First-principles data

formula & symmetry & functional & atomic volume [A^3/atom] & experimental value \\
\hline
Al & Fm$\bar{3}$m, no. 225 & SCAN & 16 & volume 16.41 Å³/atom (diffraction) \\